DFT results

Compound  Symmetry  Case  Functional  Result  experimental value
Cu2TiI2Cl3  Cmcm  -  r2SCAN+rVV10  magnetic moment per atom 0.0 μB per atom  -
LiBa2AuP2  P-6m2  -  HSE06  calculated direct band gap 0.38 eV  -
Ra2BiO3I  R-3  -  r2SCAN+rVV10  magnetic moment per atom 0.0 μB per atom  -
C3H4O2Se  P-1  -  r2SCAN+rVV10  mass per unit volume 2.10 g/cm3; cohesive energy Ec 4.47 eV atom⁻¹  -
manganese dioxide  Pmmn  -  r2SCAN+rVV10  mass per unit volume 4.76 g/cm3; ΔE vs. competing phases 189 meV/atom; cohesive energy Ec 4.94 eV atom⁻¹  MnO2 (phase not stated): density 5.03 g/cm³ (298 K); MnO2 (tetragonal, P42/mnm): cohesive energy 4.4716 eV per atom (0 K)
lithium cuprate  C2/m  -  r2SCAN  maximum magnetic moment on an individual atom 0.63 μB; magnetisation μ0M 0.00 T; energy of the lowest non-ferromagnetic order relative to the ferromagnetic state -6 meV per magnetic atom  Li2CuO2 (Immm): saturation moment per atom 0.198 μB (single crystal, in a saturating field, 1.45 K, pulsed-field magnetization to 60 T); Li2CuO2 (orthorhombic Immm): ordered moment 0.96 μB (for Cu, powder neutron diffraction)
tantalum tetraboride  P6_3/mmc  -  r2SCAN  mass per unit volume 8.53 g/cm3; cohesive energy Ec 6.80 eV atom⁻¹; electronic density of states at the Fermi level N(EF) 0.24 per eV per atom  -
MgNiCo3O8  R3m  element: Li  the filling of voids (a learned potential's choice of filling)  inserted Li per f.u. 1  -